Calculated properties

LDA run on Mn3Pt (space group #194) finished: volume = 11.2 Å³/atom; vs experiment: Mn3Pt (Pm-3m): volume = 14.08 Å³/atom (diffraction)
r2SCAN run on NbMo (space group Cmm2), neutral Nb vacancy (site 3 of 3), 24-atom cell finished: average displacement of first-nearest-neighbor atoms away from the defect site = -0.030 Å, largest host-atom relaxation distance = 0.065 Å
PBE+rVV10L run on AuCuSn8 (space group #21), (010) slab, d_slab = 11.8 Å finished: electron work function = 4.07 eV
GW (G₀W₀@PBE) run on zinc-blende AlAs (space group F-43m) finished: computed energy band gap = 1.94 eV; vs experiment: band gap = 2.2 eV (zinc blende, 300 K)
r²SCAN+D3(BJ) run on Hf2ZrSe4Te2 (space group #156) finished: density of electronic states g(E) within roughly 0.4 eV on either side of the Fermi level = 0.179 states/eV per atom
PBE run on cubic double perovskite Sr2ScTaO6 finished: volume = 13.6 Å³/atom
SevenNet-0 (machine-learned potential) run on Fe3Ni4 (space group #12) finished: E_form = -0.01 eV per atom
PBE run on CoNiSi4 (space group #123), substitutional Fe on the Co site, 1 out of 4 finished: unit cell dimension a = 3.807 Å, unit cell dimension c = 5.382 Å, mean dopant-site bond length (CN = 8) = 2.309 Å, relative variation of the volume per atom = 0.109 %
PET-OMat-S (machine-learned potential) run on Ti4NbN5 (space group Immm), (001) surface, 7.6 Å film finished: surface energy σ = 2.53 J/m^2
MS2 run on zinc-blende tin carbide (space group #216), (110) slab, slab thickness 7.2 Å, H-passivated finished: CBM depth below vacuum = 2.52 eV
MACE-MPA-0 (machine-learned potential) run on HfMoAs4 (space group #8) finished: E_form = -0.44 eV per atom
LDA run on InGaAl2O6 (space group R3), neutral In vacancy, 40-atom cell finished: total spin moment per cell = 3 μB, maximum atom-resolved spin moment = 0.420 μB
HSE06@PBE run on ferroelectric lithium tantalate, neutral O self-interstitial, 40-atom host supercell finished: computed widest band gap in the vicinity of the Fermi level = 5.185 eV, computed ε(lowest unoccupied) − ε(highest occupied) = 5.185 eV; vs experiment: undoped LiTaO3 (R3c): band gap = 4.8 eV (powder, UV-vis diffuse reflectance)
r2SCAN run on RuPd2NiGe2 (space group P-4m2), (001) surface, 19.2 Å film (remark: doubtful: it includes the strain energy of another functional's geometry) finished: surface energy σ = 1.30 J/m^2
PET-MAD-S 1.6 (machine-learned potential) run on Cd2In3GaS8 (space group #5) finished: bulk modulus = 35 GPa
PBE run on Hf2CN (space group #59) finished: density of electronic states g(E) within roughly 0.2 eV on either side of the Fermi level = 0.181 states/eV per atom